DFT results

crystal; space group; case; experimental value; theory; remark; result
In3AlN4; Pm; -; -; HSE06@PBE; -; computed E_gap 1.20 eV
In2GeHfO7; Cm; -3% biaxial strain in the (001) plane; -; PBE; -; "strain-induced change in total energy 15.58 meV atom⁻¹; mean in-plane normal stress in the tension-positive convention -5.668 GPa"
ZnInAlO4; Imma, no. 74; -; -; PBE; -; average volume per atom 11.5 Å3/atom
GeSi3; Cm, no. 8; uniaxial strain ε = +1% along [100]; -; HSE06@PBE; -; computed E_gap 1.05 eV
WMo3O12; Pm, no. 6; -; -; rev-vdW-DF2; -; computed minimum direct band gap 2.245 eV
CdZnSeTe; P3m1; -; -; LDA; without LO-TO splitting; ω_max(Γ) 193 cm^-1
B2Al5P2As5; R3m, no. 160; -; -; PET-MAD-S 1.6 (machine-learned potential); -; bulk modulus 83 GPa
fluorite-type purple gold; -; -; -; PBEsol; -; lowest optical-branch frequency at the BZ center (negative for an imaginary mode) 230.3 cm^-1
Sr2ZrSnO6; P4/mmm, no. 123; -; -; MACE-MPA-0 (machine-learned potential); -; average volume per atom 14.3 Å3/atom
K2MgF4; I4/mmm; -; -; PBEsol; -; computed minimum direct band gap 6.741 eV
NiAs-type PtSb; P6_3/mmc, no. 194; -; volume 20.10 Å³/atom (diffraction); r2SCAN; -; average volume per atom 20.9 Å3/atom
TaMo3As4; P-6m2, no. 187; -; -; optB88-vdW; -; average volume per atom 17.1 Å3/atom
TiSSe; -; sheet, on the lattice of SnSSe; -; HSE06+SOC; -; computed minimum direct band gap 1.020 eV
C15 LaPt2; Fd-3m; -; volume 19.63 Å³/atom (diffraction); PBEsol; doubtful; average volume per atom 19.3 Å3/atom
WSSe; -; sheet, -1% biaxial strain in its plane; -; r2SCAN+SOC; doubtful; CBM depth below vacuum 3.38 eV
RuAg; R-3m, no. 166; -; -; LDA; -; magnetization M 0.00 μB/atom
copper indium telluride; C2/m, no. 12; biaxially strained by +1% in the (100) plane; -; MACE-MPA-0 (machine-learned potential); -; "strain-induced change in total energy 0.976 meV atom⁻¹; mean in-plane normal stress in the tension-positive convention 0.611 GPa"
Nb6AlIn; Pm-3, no. 200; -; -; PBE; -; mean density of states in a window of roughly ±0.2 eV centred on EF 1.413 states/eV per atom
AuP2SbSe6; C2, no. 5; -; -; r2SCAN+D3(BJ); -; CBM effective mass 0.72 m_0
MgZnSe2; Cm, no. 8; -; -; SevenNet-0 (machine-learned potential); -; lowest optical-branch frequency at the BZ center (negative for an imaginary mode) 56.45 cm^-1
Mg3B5C; Amm2, no. 38; biaxially strained by -1.2% in the (010) plane; -; vdW-DF-cx; -; computed E_gap 0.00 eV
Sn4Te3Se; -; 2D slab; -; LDA; -; CBM depth below vacuum 3.84 eV
MnFeNi; Imm2, no. 44; (001) in-plane biaxial strain of +2.4%, no out-of-plane cell relaxation; -; vdW-DF-cx; doubtful: the average over energy may be far from the value at the Fermi level itself, and can even change the other way; mean density of states in a window of roughly ±0.2 eV centred on EF 1.528 states/eV per atom
stannic oxide; P6_222, no. 180; -; SnO2 (P42/mnm): formation enthalpy -577.6 kJ/mol (298 K); PBE+D3(BJ); doubtful: it includes the strain energy of another functional's geometry; formation energy -1.26 eV atom⁻¹